When In2O (Pn-3m) is calculated with r²SCAN, the average volume per atom is 21.1 Å³/atom.

When Fe7Co (Im-3m, #229) (under biaxial strain of +1% in the (001) plane) is calculated with r²SCAN, the average volume per atom is 11.6 Å³/atom.

We ran GGA-PBE on Mn4AuZn3 (P4/mmm, #123) and found that its average volume per atom is 14.5 Å³/atom.

When 1T-TiS2 (P-3m1, #164) (under biaxial strain of +2% in the (0001) plane) is calculated with GFN1-xTB (tight binding) (remark: doubtful: it relaxed to a cell whose proportions differ from the given one's by over 8%), the average volume per atom is 17.8 Å³/atom. Measurements on unstrained TiS2 (P-3m1) find a volume of 19.14 Å³/atom (diffraction).

When ZnSiN2 (P3m1, #156) (6 GPa) is calculated with PET-OMAD-S (machine-learned potential), the average volume per atom is 10.1 Å³/atom.

We ran PET-OMat-S (machine-learned potential) on rutile NiF2 (P42/mnm) (+2.4% biaxial strain in the (001) plane) and found that its average volume per atom is 11.8 Å³/atom. Measurements on unstrained NiF2 (P42/mnm) find a volume of 11.11 Å³/atom (diffraction).

We ran GFN1-xTB (tight binding) on In3AlN4 (P3m1) and found that its average volume per atom is 16.1 Å³/atom.

We ran GGA-PBEsol on W2TeO9 (P4/mmm, #123) and found that its average volume per atom is 13.7 Å³/atom.

We ran DFT-LDA on Ca2AlTaO6 (I4/m, #87) (8 GPa) and found that its average volume per atom is 10.4 Å³/atom.

We ran GGA-PBEsol on TaWMo2N2 (P21/m) (+3% uniaxial strain along [100]) and found that its average volume per atom is 12.1 Å³/atom.

When ordered ZnS0.5Se0.5 (P3m1, #156) is calculated with GGA-PBEsol, the average volume per atom is 20.8 Å³/atom.

We ran GGA-PBE on ScNbGe2 (Pmn21, #31) (under biaxial strain of +0.75% in the (100) plane) and found that its average volume per atom is 17.9 Å³/atom.

We ran WC on InAgO (Cmme, #67) (9 GPa) and found that its average volume per atom is 15.9 Å³/atom.

When Ca2HgH6 (I4/mmm, #139) is calculated with PET-OMAD-S (machine-learned potential), the average volume per atom is 10.8 Å³/atom.

When Nb2CN (R-3m) is calculated with GGA-PBEsol, the average volume per atom is 11.0 Å³/atom.

When PbGeSe3 (P3m1) (+3% biaxial strain in the (0001) plane) is calculated with r2SCAN+rVV10 (remark: doubtful: it relaxed to a cell whose proportions differ from the given one's by over 8%), the average volume per atom is 25.4 Å³/atom.